Compound  Space group  Case  observed  Theory  Calculated energy gap [eV]
ZrGeO4  Cmmm  -  -  PBEsol  1.37
CsSnH  Ama2, orthorhombic  +2.25% shear strain between [010] and [100]  -  HSE06  1.08
CaLa2HfO6  R3, rhombohedral  -  -  HSE06  6.11
CuAgSb  P4/nmm  -  -  r2SCAN-L  0.00
Ba2SrZnS4  Cmmm  -  -  HSE06  2.19
Sc2GaAlN4  P4/mmm, tetragonal  -  -  SCAN  0.75
InGaAlBAs4  I-4, tetragonal  -  -  PBEsol  0.88
Sc3Pd2Ga3Si  P-62m  -  -  LDA  0.00
Sc4BiSb3Se4  I4mm  -  -  HISS  0.00
MgCd4S2Se3  R3m, rhombohedral  -  -  HISS+SOC  2.06
Sr2AgAl  C2, monoclinic  -  -  HSE06  0.00
K3CuO2  Ibam, orthorhombic  -  -  HSE06  2.96
CsBr  P6_3/mmc, hexagonal  started as wurtzite  CsBr (Pm-3m): band gap 7.3 eV  PBEsol  4.16
Sn2SiC  P3m1, trigonal  +2% uniaxial strain along [0001], other dimensions held  -  mBEEF  0.00
AlGaTeSe2  Cm, monoclinic  -  -  HSE06+D3(BJ)  0.93
Ba2ZnO3  C2/c  -  -  DD-RSH-CAM  5.76